Calculated properties

PBEsol run on trigonal In3NP2 in P3m1 finished: polycrystalline shear modulus in the Voigt-Reuss-Hill approximation = 30.98 GPa, E_VRH = 81.96 GPa, second-order elastic constant C11 = 120.0 GPa, second-order elastic constant C12 = 53.93 GPa, second-order elastic constant C13 = 49.54 GPa, second-order elastic constant C33 = 150.5 GPa
non-SCC DFTB (tight binding) run on alpha-cristobalite SiO2 in P41212, -1% uniaxial strain along [110] finished: V/N = 13 Å³ per atom; vs expt.: unstrained SiO2 (P41212): volume = 14.35 Å³/atom (diffraction)
PBEsol run on trigonal CdMgTe2 in P3m1, -1.6% equibiaxial strain in (0001) finished: reciprocal of the direction-averaged inverse hole effective mass = 0.281 m_0, E_strain = 3.829 meV per atom, avg. in-plane stress (+ = tension) = -1.096 GPa
PBE+D3(BJ) run on trigonal Zn2Au2O5 in P-3m1 finished: calculated bandgap = 0.0 eV
PBE run on orthorhombic VW2NbS8 in Pmm2, uniaxial strain ε = -1% along [100] (remark: doubtful) finished: largest local magnetic moment (spin contribution) = 1.075 μB
PBE run on cubic Co in Fm-3m finished: net magnetization = 1.7 μB per atom; vs expt.: saturation moment per atom = 1.7 μB (fcc, bulk phase value)
PBE run on rhombohedral InGaAsSb in R3m, at the lattice parameters of InAlAsSb finished: near-Fermi-level density of states (DOS, window half-width ≈ 0.2 eV) = 0.104 states/eV per atom
PET-MAD-S 1.6 (machine-learned potential) run on monoclinic TiTa2Nb3N6 in Cm, sheared by +2.25% between the [001] and [010] axes finished: E_strain = 2.599 meV per atom, shear stress = 3.393 GPa
r2SCAN+D3(BJ) run on trigonal TaWS4 in P-3m1 finished: formation energy = -1.1 eV/atom
PBE run on orthorhombic ZrTiN in Cmmm, uniaxial strain ε = +1% along [010] finished: near-Fermi-level density of states (DOS, window half-width ≈ 0.2 eV) = 0.558 states/eV per atom, E_strain = 1.442 meV per atom, stress along the uniaxial loading direction (positive for tension) = 3.059 GPa
PBEsol run on orthorhombic SrScSn2Si2 in Amm2 finished: near-Fermi-level density of states (DOS, window half-width ≈ 0.2 eV) = 0.411 states/eV per atom
PBE run on WMoSe4, sheet, +1% biaxial strain in its plane finished: E_strain = 2.434 meV per atom, mean in-plane 2D stress (positive = tensile) = 1.328 N/m